Task: estimate the DFT (PBE) result for a freestanding sheet of HfSnS2Se2 (in-plane εxx = εyy = +1.5%).
Answer: work function 6.01 eV

Q: What does r2SCAN+rVV10 give for TiS2 in P-3m1, no. 164 (+3% equibiaxial strain in (0001))?
A: The energy relative to the unstrained cell is 17.75 meV/atom and the mean in-plane stress, positive in tension is 4.957 GPa.

Task: estimate the PBE+D3(BJ) result for InGaAlN3 in P3m1.
Answer: theoretical band gap 0.80 eV

Task: estimate the PET-OMat-S (machine-learned potential) result for NbC in F-43m, no. 216 (+1.5% strain along the [111] axis, no transverse cell relaxation).
Answer: energy relative to the unstrained cell 2.856 meV/atom and uniaxial stress, positive in tension 4.146 GPa

Task: estimate the DFT (PBE) result for a freestanding sheet of ReSeTe.
Answer: density of states within about 0.2 eV of the Fermi level 0.772 states/eV per atom

Q: What does GFN1-xTB (tight binding) give for 15R-SiC ((0001) plane strained biaxially by +2.4%, remaining dimensions unchanged)?
A: The electron effective mass is 0.57 m_e.
In the lab, unstrained SiC (15R, R3m) shows an electron mass of 1 m_e.

Task: estimate the PET-OMAD-S (machine-learned potential) result for InBBi2 in R3m, no. 160.
Answer: volume 26.5 Å³/atom

Task: estimate the r2SCAN meta-GGA result for ScIn2AlO6 in P-6m2, no. 187 (at the lattice parameters of ScGa2AlO6).
Answer: theoretical band gap 3.74 eV

Task: estimate the PET-OMAD-S (machine-learned potential) result for A15 Cr3Ge ((001) plane strained biaxially by +2%, remaining dimensions unchanged).
Answer: energy relative to the unstrained cell 15.42 meV/atom and mean in-plane stress, positive in tension 10.19 GPa

Q: What does PBEsol+D3(BJ) give for InGaAl2O6 in Cm, no. 8 (under +1.5% shear between [001] and [010])?
A: The theoretical smallest direct gap is 2.166 eV.

Task: estimate the MACE-MPA-0 (machine-learned potential) result for HfNbN2 in P-6m2.
Answer: formation energy -1.26 eV/atom

Task: estimate the rSCAN result for Hf2VCN2 in Imm2 (-3% biaxial strain in the (010) plane) (remark: not the ground state; doubtful).
Answer: density of states within about 0.2 eV of the Fermi level 0.467 states/eV per atom

Task: estimate the MACE-MPA-0 (machine-learned potential) result for LiCrTiO4 in Imma, no. 74 (+2.4% equibiaxial strain in (010)).
Answer: volume 11.1 Å³/atom

Task: estimate the DFT-LDA result for ZrSSe in P3m1.
Answer: theoretical smallest direct gap 1.112 eV

Q: What does DFT (PBEsol) give for TiW in Cmmm (-2% biaxial strain in the (001) plane)?
A: The longest distance from W to its first shell of neighbours is 2.734 Å and the strain normal to the (001) plane is 2.221 %.

Q: What does DFT (PBE) give for LiBi in P4/mmm?
A: The volume is 24.2 Å³/atom.

Task: estimate the DFT (PBE) result for InAlSe2 in Cm.
Answer: theoretical smallest direct gap 1.224 eV

Q: What does DFT (PBE) give for NiAs-type MoN in P63/mmc, no. 194 (-3% uniaxial deformation along [0001])?
A: The lattice constant a is 2.881 Å, the lattice constant c is 5.519 Å, the density is 9.204 g/cm³, the mean distance to the nearest neighbour is 2.161 Å, the shortest distance from N to its first shell of neighbours is 2.161 Å and the longest distance from N to its first shell of neighbours is 2.161 Å.
In experiments on unstrained MoN (phase not stated), the density is 9180 kg/m³, or 9.18 g/cm³.

Task: estimate the revPBE result for Ta2Nb3C5 in Immm, no. 71 (+1.5% uniaxial deformation along [100]).
Answer: volume 11.4 Å³/atom

Task: estimate the DFT-LDA result for Cd5SeTe4 in I4/mmm, no. 139 (external pressure of 2 GPa).
Answer: volume 25.0 Å³/atom

Task: estimate the MACE-MPA-0 (machine-learned potential) result for rock-salt InN in Fm-3m.
Answer: shear modulus (Hill average) 93.68 GPa, Young's modulus (Hill average) 237.3 GPa, elastic constant C11 273.1 GPa, elastic constant C12 117.8 GPa and elastic constant C44 106.2 GPa

Task: estimate the DFT (PBEsol) result for CuSiC in F-43m.
Answer: density 4.914 g/cm³, mean distance to the nearest neighbour 2.249 Å, lattice constant a 5.194 Å and mean distance from the Cu site to its 8 nearest neighbours 2.249 Å

Q: What does DFT (PBE) give for WMoN2 in P-3m1, no. 164 (+3% equibiaxial strain in (0001))?
A: The lattice constant a is 2.945 Å, the lattice constant c is 5.647 Å, the density is 12.05 g/cm³, the mean distance to the nearest neighbour is 2.205 Å, the shortest distance from Mo to its first shell of neighbours is 2.220 Å and the longest distance from Mo to its first shell of neighbours is 2.220 Å.

Q: What does DFT (PBE) give for Al4PN2Sb in P3m1, no. 156?
A: The formation energy is -0.53 eV/atom.

Q: What does DFT-LDA give for NiAl in C2/m (+1% biaxial strain in the (010) plane)?
A: The density of states within about 0.2 eV of the Fermi level is 0.518 states/eV per atom, the energy relative to the unstrained cell is 2.123 meV/atom and the mean in-plane stress, positive in tension is 2.787 GPa.

Task: estimate the PET-OMat-S (machine-learned potential) result for In5GaSb6 in Pm, no. 6.
Answer: shear modulus (Hill average) 17.77 GPa and Young's modulus (Hill average) 46.40 GPa

Task: estimate the Tersoff (force field) result for GeSi3 in R3m, no. 160 (-1.2% equibiaxial strain in (0001)).
Answer: energy relative to the unstrained cell 3.923 meV/atom and mean in-plane stress, positive in tension -2.574 GPa

Q: What does r2SCAN+rVV10 give for TaW2Mo in C2/c, no. 15 (remark: doubtful: it includes the strain energy of another functional's geometry)?
A: The formation energy is -0.08 eV/atom.

Q: What does TPSS give for CdCu3O4 in Pm-3m, no. 221?
A: The theoretical band gap is 0.00 eV.

Q: What does spline MEAM (force field) give for R8 Si in R-3 (-1% biaxial strain in the (0001) plane) (remark: doubtful: this method may have relaxed the cell to another structure than the given one; without LO-TO splitting)?
A: The highest zone-center phonon is 596 cm-1.
In the lab, unstrained Si (diamond cubic, Fd-3m) shows a highest zone-centre phonon of 520 cm⁻¹ (single crystal, micro-Raman).

Q: What does MACE-MPA-0 (machine-learned potential) give for RuRhCo2 in P2/m, no. 10?
A: The lowest optical phonon at the zone centre (negative if imaginary) is -78.11 cm⁻¹.

Task: estimate the DFT (PBEsol) result for Hf2Zr3N5 in C2/m, no. 12 (-1.2% equibiaxial strain in (010)).
Answer: longest distance from Hf to its first shell of neighbours 2.255 Å and strain normal to the (010) plane 0.903 %